Calculated properties

monoclinic zinc tungsten oxide, +2% axial strain in the [010] direction; LDA; volume 10.7 Å³ per atom [experiment: unstrained ZnWO4 (P2/c): volume 11.03 Å³/atom (diffraction)]